DFT results

Ge2SSe [P21/m], sheet, 2 layers / HSE06@PBE / electron affinity: 3.28 eV
C [Fd-3m], (110) surface, 5.1 Å film, hydrogen-capped / rSCAN / electron affinity: 0.88 eV
GeS, two-dimensional crystal / hybrid DFT (HSE06) / electron affinity: 2.94 eV
LiScTe4 [P21/c], (001) face, 3.5 Å thick / DFT (PBE) / electron affinity: 4.56 eV
ZnS, thin film exposing the (110) face, around 10 Å in thickness / DFT-LDA / electron affinity: 3.94 eV
ordered WSe0.25S1.75 [R3m], two-dimensional crystal, 2-layer slab / DFT (r2SCAN) (remark: doubtful) / electron affinity: 4.07 eV
SrGeMoO6 [P312], (11-20) surface, 10.3 Å film / HSE06@PBE / electron affinity: 4.29 eV
PbSe [Cmcm], two-dimensional crystal, 3-layer slab / DFT-LDA / electron affinity: 3.86 eV [lab value: PbSe (Fm-3m): electron affinity = 4.2 eV]
Ga3P2As [I-4m2], (100) surface, 3.9 Å film / PW91 / electron affinity: 3.43 eV
Bi2Te2Se [R3m], two-dimensional crystal, 1 layer thick / DFT-LDA (remark: doubtful) / electron affinity: 4.30 eV
B3 ZnO, (110) face, 6.5 Å thick / PBE+D3(BJ)+U / electron affinity: 4.52 eV [lab value: ZnO (wurtzite, P63mc): electron affinity = 4.35 eV]
YScAl2N4 [R-3m], (11-20) face, 4.7 Å thick / DFT (PBE) / electron affinity: 3.06 eV
ordered HgS0.5Te0.5 [R3m], (11-20) face, 8.8 Å thick / DFT (PBE) / electron affinity: 4.44 eV
trigonal Te, (0001) face, 6.0 Å thick / DFT (PBEsol) / electron affinity: 4.90 eV [lab value: Te (P3121): electron affinity = 4.44 eV (298 K)]
wurtzite GaN [P63mc], (10-10) surface, 11.0 Å film / HSE06@PBE / electron affinity: 3.71 eV [lab value: electron affinity = 4.06 eV ((10-10) face, scanning tunnelling spectroscopy in vacuum)]
Ca2SbBr [P-6m2], (11-20) face, 10.6 Å thick / DFT (PBEsol) / electron affinity: 3.26 eV